Calculated properties

- murdochite-type Mg6MnO8, temperature: 300, mass of: Mn, mass: 24.3: Boltzmann equation in r²SCAN+U, with Mn's mass set to 24.3 (remark: without scattering by spins) κl,avg (300 K, BTE, r2SCAN+U, mass of one element modified) 17.31 W/(m K), κL along the highest-κL direction with one element's mass modified (BTE, r²SCAN+U, 300 K) 17.31 W/(m K), lowest directional κL at 300 K (r2SCAN+U, phonon BTE, one element's mass altered) 17.31 W/(m K), r²SCAN+U Boltzmann-transport phonon thermal conductivity anisotropy factor (maximum/minimum) at 300 K with one element's atomic mass altered 1.00, mean lattice thermal conductivity κl at 300 K with all elements monoisotopic and one assigned a different mass (Boltzmann transport, r2SCAN with a Hubbard U) 18.04 W/(m K), r²SCAN+U phonon BTE thermal conductivity in the a direction at 300 K with a modified mass for one atomic species 17.31 W/(m K)
- ScPdGe (space group P-62m): r²SCAN+rVV10 crystallographic density Dx 7.33 g/cm³, energy above the lowest-energy combination of other phases -61 meV per atom, cohesive energy (E_coh) 5.23 eV per atom, DOS at EF 0.58 per eV per atom
- orthorhombic beryllium silicon nitride (space group Pna21): DFT-r2SCAN lattice thermal conductivity along the most conductive direction at 300 K (BTE, r2SCAN) 146.64 W/(m K)
- In2AlN3 (space group P63mc): DFT-r2SCAN modulus of rigidity 69 GPa, Young's modulus 180 GPa
- Si5O(PO4)6 (silicon oxide phosphate) (space group R-3): DFT-HSE06 computed E_gap 7.89 eV
- ThPd5Ag2 (space group I4/mmm): DFT-r2SCAN K0 140 GPa
- CaSi6N8 (space group Imm2): DFT-r2SCAN atomic volume 11.7 Å³ per atom
- Ca4Bi3 (space group I-43d), (100) surface: DFT-r2SCAN work function Φ 3.29 eV
- BaGe7N10 (space group Pc): DFT-r2SCAN crystallographic density Dx 5.21 g/cm³, energy above the lowest-energy combination of other phases 29 meV per atom, cohesive energy (E_coh) 4.57 eV per atom
- In3Te2 (space group R-3m): the Boltzmann equation for a metal (on r²SCAN's electron-phonon coupling, with PBEsol's spin-orbit correction) electron MFP at 300 K (r²SCAN, incl. SOC correction if any) 7.4 nm, r2SCAN electron-phonon resistivity at 300 K, SOC-corrected where applicable 33.50 μΩ cm, line resistivity at 8 nm linewidth and 300 K (square cross-section, r2SCAN with any spin-orbit coupling correction) 48.7 μΩ cm, Drude relaxation time at 300 K (r2SCAN, with any spin-orbit correction) 7.9 fs, maximum-to-minimum directional resistivity ratio from r2SCAN with any spin-orbit coupling correction 1.90, lowest principal value of ρe-ph at 300 K from r2SCAN with any correction for spin-orbit interaction 28.22 μΩ cm
- MgZn3S4 (space group P-43m): a calculation of effective masses (r²SCAN on HSE06's structure, without spin-orbit coupling) m*_DOS,e 0.22 m_e, hole density-of-states effective mass 2.76 m_e, avg. mh* 0.94 m_e, minimum CB to CB+1 separation ΔE_min around the CBM 0.93 eV, lightest principal electron mass 0.22 m_e, heaviest principal electron mass 0.22 m_e
- Dy3CrO6 (space group R-3), temperature: 300, grain: 50, mass of: Dy, mass: 40.0: Boltzmann equation in r²SCAN+U, with Dy's mass set to 40 r2SCAN+U BTE mode-averaged phonon linewidth normalized by frequency at 300 K with mass substitution on one element 0.82 %, fraction of κL due to wave-like tunneling at 300 K from the r2SCAN+U Boltzmann transport equation with one element's atomic mass altered 3.44 %, τ_4ph⁻¹/τ_tot⁻¹ of heat-carrying modes (300 K, BTE, r²SCAN+U, modified mass for one element) 2.3 %, mean free path Λ50 at which the normalised cumulative κ_lat reaches 0.5 (r²SCAN+U BTE, one element's mass modified, T = 300 K) 65.2 nm
- AgAlSnSe4 (space group I-4): r²SCAN+rVV10 κph,a (300 K, r2SCAN BTE) 1.97 W/(m K), component of the lattice thermal conductivity tensor along b at 300 K (DFT-r2SCAN, BTE) 1.97 W/(m K), c-axis phonon thermal conductivity κph at T = 300 K (Boltzmann transport equation, r²SCAN meta-GGA) 2.10 W/(m K), cutoff MFP giving half of the total lattice thermal conductivity at 300 K by the BTE with the r2SCAN meta-GGA 62.1 nm, direction-averaged phonon thermal conductivity of the isotopically pure crystal at 300 K from the Boltzmann transport equation with r2SCAN 2.03 W/(m K), four-phonon scattering rate of heat-carrying phonons normalized to their total rate at 300 K (Boltzmann equation, r2SCAN functional) 18.5 %
- Ti4WN4 (space group I4/m), pair: Ti W: PET-MAD, in a cluster expansion on structures that the potential relaxed and DFT didn't (remark: or higher) temperature of complete disorder from a cluster expansion fitted to a machine-learned potential 4000 K
- chalcopyrite copper aluminum disulfide (space group I-42d): DFT-r2SCAN computed smallest direct gap 2.29 eV [observed: band gap = 3.5 eV (chalcopyrite, direct)]
- CeZr6O14 (space group Pmm2): r²SCANh atomic volume 11.5 Å³ per atom
- UMoO5 (space group Pcca): r²SCAN+U modulus of rigidity 69 GPa, Young's modulus 181 GPa
- CsNaF2 (space group Cmcm): r²SCAN+rVV10 modulus of rigidity 7 GPa, Young's modulus 20 GPa
- K2Dy(CO3)(PO4) (space group P21/m): DFT-r2SCAN heat of formation -2.57 eV per atom
- CuCd2GaSe2S2 (space group Cm): r²SCAN+rVV10 modulus of rigidity 14 GPa, Young's modulus 39 GPa
- layered lithium cobalt oxide (space group R-3m): r²SCAN+U absolute Raman efficiency of the dominant line at wavenumbers greater than 50 cm⁻¹ 381.0 10⁻⁹ per cm and steradian, combined scattering efficiency of all Raman peaks above 50 cm⁻¹ (longitudinal optical phonons omitted) 690.1 10⁻⁹ per cm and steradian, area of the dominant Raman line normalised to that of the whole spectrum 55 %, maximum zone-center phonon frequency without the nonanalytic correction 616 cm-1 [observed: highest zone-centre phonon = 595 cm⁻¹ (rhombohedral layered, Raman spectroscopy)]
- ZnMnO3 (space group R-3): DFT-HSE06 (remark: without scattering by spins) κph(300 K) along a from HSE06 Boltzmann transport calculations 11.46 W/(m K), BTE-calculated LTC along the b axis at 300 K using HSE06 11.46 W/(m K), HSE06 lattice thermal conductivity κ_lat in the c direction at 300 K from the phonon Boltzmann equation 6.69 W/(m K), mean phonon thermal conductivity κph at 300 K for isotopically pure material (Boltzmann transport, HSE06) 10.00 W/(m K), maximum directional lattice thermal conductivity κ_lat at T = 300 K (BTE with HSE06 force constants) 11.46 W/(m K)
- CaBi2Te4 (space group R-3m): AMSET without the carriers' screening of phonons (r²SCAN's bands fitted to HSE06's, with spin-orbit coupling) relative contribution of polar optical phonons to electron scattering in the pure crystal at 600 K 96 %, thermoelectric power factor (PF) anisotropy ratio, best/worst axis, with electron doping optimised for the best axis (AMSET, T = 600 K) 10.2, peak n-type thermoelectric power factor S²σ at 600 K along the most favorable axis, from AMSET 5.1 μW/(cm K²), electrical conductivity σ calculated with AMSET for 10¹⁹ cm⁻³ electron doping at 600 K 169 S/cm, μn from AMSET at 600 K and 10¹⁹ electrons/cm³ 92 cm²/Vs
- RbCuO2 (space group Cmcm): HSE06, on the structure from r²SCAN, of the electrons alone, at long wavelengths n (HSE06) 1.853, HSE06 birefringence 0.848